HSE run on VSn (P2_13, cubic), same cell size and shape as VGe finished: calculated energy gap = 0.0 eV
AM05 run on BeCd3S4 (I-42m, tetragonal), ε_[110] = +2%, uniaxial finished: calculated minimum vertical band gap = 1.617 eV
r2SCAN+D3(BJ)-ATM run on D019 trititanium aluminide, (11-20) plane strained biaxially by +0.5% finished: V/N = 16 Å³/atom [experiment: unstrained Ti3Al (P63/mmc): volume = 16.72 Å³/atom (300 K, diffraction)]
LDA run on VGaF3 (Pm-3m, cubic), (001) plane strained biaxially by +2% finished: net magnetization = 0.0 μ_B/atom
MS-B86bl run on Au2In2SnSb (R3m, rhombohedral) finished: ΔE_f = -0.2 eV per atom
GW (G0W0@r2SCAN) run on Sr2CuO2I (R-3m, rhombohedral), biaxially strained by -2.4% in the (0001) plane, cell otherwise fixed finished: calculated minimum vertical band gap = 3.799 eV
MACE-MPA-0 (machine-learned potential) run on HfTi2Se6 (C2/m, monoclinic), (001) plane strained biaxially by -0.8% finished: strain energy E_s = 0.709 meV per atom, mean in-plane stress σ_∥ (positive = tensile) = -0.592 GPa
HSE run on PbCdSe2 (P3m1, trigonal), P = 2 GPa finished: calculated minimum vertical band gap = 1.814 eV, harmonic mean of the directional hole effective masses = 0.957 m_0
GGA-PBEsol run on Ta3W2Nb (Cmmm) finished: ΔE_f = -0.1 eV per atom
r²SCAN run on Li2ZnBr2I2 (P1, triclinic), ε_[010] = +1%, uniaxial finished: V/N = 31 Å³/atom
GW (G0W0@PBE) run on YAgO2 (P6_3/mmc, hexagonal) finished: calculated energy gap = 4.1 eV
WC run on magnesium carbodiimide (P6_3/mmc, hexagonal) finished: calculated minimum vertical band gap = 3.996 eV